{"formula": "BiMgCaI", "sg": "R-3m", "xc": "LDA", "ΔEf [eV per atom]": -1.1}
{"formula": "ordered Mg0.4Cd0.6S", "sg": "R3m", "case": "at p = 2 GPa", "xc": "LDA", "atomic volume [Å3/atom]": 23}
{"formula": "cadmium orthosilicate (Cd2SiO4)", "sg": "P-3m1", "xc": "r2SCAN", "remark": "without LO-TO splitting", "highest Γ-point phonon frequency [1/cm]": 922}
{"formula": "SnPbAgNaCl6", "sg": "R3", "xc": "WC", "remark": "doubtful: it includes the strain energy of another functional's geometry", "energy of mixing ΔE_mix (reference states: Na2PbSnCl6 and Ag2PbSnCl6, both in space group R3) [meV/atom]": 4.375}
{"formula": "magnesium cyanamide (MgCN2)", "sg": "R-3m", "xc": "r2SCAN", "computed electronic band gap [eV]": 4.2}
{"formula": "Mg2LaZn2", "sg": "I4/mmm", "case": "-3% biaxial strain in the (110) plane, other dimensions held", "xc": "TM", "computed electronic band gap [eV]": 0.0}
{"formula": "rocksalt thallium(I) bromide", "sg": "Fm-3m", "xc": "AFQMC", "incompressibility [GPa]": 21, "experiment": "TlBr (Pm-3m): bulk modulus 22.4 GPa (adiabatic)"}
{"formula": "ordered In0.5Ga0.5N", "sg": "R-3m", "case": "biaxial ε∥ = -0.8%, (10-10) plane", "xc": "HSE06", "computed minimum vertical band gap [eV]": 1.878, "experiment": "In0.5Ga0.5N (alloy, wurtzite, P63mc): band gap 1.75 eV (film, 295 K, optical absorption)"}
{"formula": "ZnHg2Be3Te6", "sg": "P3m1", "xc": "revTPSS", "electron effective mass [m_0]": 0.10}
{"formula": "SnInAg2", "sg": "Amm2", "xc": "SevenNet-l3i5 (machine-learned potential)", "wavenumber of the lowest-lying optical phonon at the Brillouin zone centre (negative if imaginary) [1/cm]": 36.93}
{"formula": "Cs3KAu2AsP", "sg": "Pm", "xc": "MS1", "ΔEf [eV per atom]": -0.5}
{"formula": "LaZr2Ir2", "sg": "I4/mmm", "case": "on the lattice of LaTa2Ir2", "xc": "MS2", "electronic density of states near the Fermi level (within about 0.2 eV) [states/eV per atom]": 0.650}